Calculated properties

CdGa$_2$S$_2$Se$_2$ in P1 / DFT-PBEsol / ΔE$_f$ -0.65 eV/atom
MnFe3Co2Ni2 in Amm2 / MEAM (force field) / lowest optical phonon frequency at Γ (imaginary shown as negative) 37.55 1/cm
SiP$_2$O$_7$ in P6$_3$/m, ε$_{biax}$ = +2% in the (0001) plane / WC (remark: doubtful) / hole effective mass (harmonic mean over directions) 1.797 m₀
TaPdAg in I4mm / DFT-PBEsol (remark: without LO-TO splitting) / highest-frequency Γ mode without LO–TO splitting 198 1/cm
Ag$_2$CuAsTe$_4$ in I$\bar{4}$ / PET-MAD-S 1.6 (machine-learned potential) / incompressibility 45 GPa
Ga$_2$AlB$_2$N$_5$ in R3m, pressurized to 3 GPa / DFT (r2SCAN) / m$_e$* 0.42 m₀
Ta$_2$Ag$_9$Ni in P4/mmm / DFT (r2SCAN) / N(E) within ~0.4 eV of E$_F$ 0.785 states/eV per atom / spin polarization around the Fermi energy 13.45 %
CH$_3$BCl$_5$NSi in P2$_1$/m / MACE-MPA-0+D3(BJ) (machine-learned potential) / average volume per atom 18.8 Å³/atom [observed: volume 18.13 Å³/atom (100 K, diffraction)]
AgCu$_8$ in R$\bar{3}$ / PET-OMat-S (machine-learned potential) (remark: without LO-TO splitting) / highest-frequency Γ mode without LO–TO splitting 220 1/cm
Cd$_2$Zn$_4$S$_5$Te in P3, ε$_{biax}$ = -3% in the (0001) plane / hybrid DFT (HSE06) / calculated direct gap E$_g$,dir 2.611 eV
MoInF$_6$ in Fm$\bar{3}$m / DFT (r2SCAN) / total magnetic moment per atom 0.38 μB per atom
Tl$_2$LiAgBr$_2$Cl$_2$ in Pmm2 / vdW-DF3-opt1 (remark: doubtful: it includes the strain energy of another functional's geometry) / ΔE$_f$ -1.11 eV/atom
Ti$_2$CoPt$_2$Si$_4$ in P$\bar{3}$m1 / DFT-PBEsol / N(E) within ~0.2 eV of E$_F$ 0.562 states/eV per atom / G$_{VRH}$ 51.51 GPa / isotropic Young's modulus in the Voigt–Reuss–Hill (VRH) scheme 140.5 GPa / C$_{11}$ 262.7 GPa / C$_{12}$ 138.2 GPa / C$_{13}$ 125.0 GPa
BiO$_2$ in I4$_1$/amd / DFT (LDA) (remark: doubtful: it includes the strain energy of another functional's geometry) / total energy with respect to the C2/c structure 111.8 meV per atom
Cr$_2$PdTe$_6$ in P$\bar{3}$1m, pressurized to 4 GPa / DFT-PBEsol / average volume per atom 22.7 Å³/atom
Sr$_2$HfSnO$_6$ in P4/mmm / DFT (LDA) / calculated direct gap E$_g$,dir 2.817 eV
Ru$_4$Zn$_3$Sn in I4/mmm / SevenNet-0 (machine-learned potential) / lowest optical phonon frequency at Γ (imaginary shown as negative) 64.93 1/cm
CaHfN$_2$ in Pmmn / DFT (r2SCAN) / hole effective mass (harmonic mean over directions) 0.641 m₀
ZrTa$_7$C$_4$ in Pm / PET-MAD-S 1.6 (machine-learned potential) / G$_{VRH}$ 124.5 GPa / isotropic Young's modulus in the Voigt–Reuss–Hill (VRH) scheme 317.3 GPa / Voigt-Reuss-Hill Poisson ratio ν$_{VRH}$ 0.275 / longitudinal sound speed in the polycrystalline material 5.380 km/s / transverse wave speed c$_T$ in a polycrystalline solid 2.998 km/s / Θ$_D$ (elastic) 411.9 K
Fe3Cu2 in R-3m / MACE-MPA-0 (machine-learned potential) (remark: not the ground state) / G$_{VRH}$ 25.49 GPa / isotropic Young's modulus in the Voigt–Reuss–Hill (VRH) scheme 71.20 GPa / C$_{11}$ 192.2 GPa / C$_{12}$ 93.34 GPa / C$_{13}$ 59.02 GPa / C$_{33}$ 225.2 GPa
B$_2$NP in Pmn2$_1$ / hybrid DFT (HSE06) / average volume per atom 8.5 Å³/atom
CoCu$_{11}$ in C2/m, ε$_{biax}$ = +1.5% in the (010) plane / DFT-PBEsol / average volume per atom 11.4 Å³/atom
ordered Ga$_{0.4}$Al$_{0.6}$As$_{0.2}$Sb$_{0.8}$ in Cm, [010] axis strained by +2%, remaining dimensions unchanged / mBJ / hole effective mass (harmonic mean over directions) 0.184 m₀
CoPd$_3$Ge$_2$Si$_2$ in P4mm / PET-OMat-S (machine-learned potential) / average volume per atom 14.4 Å³/atom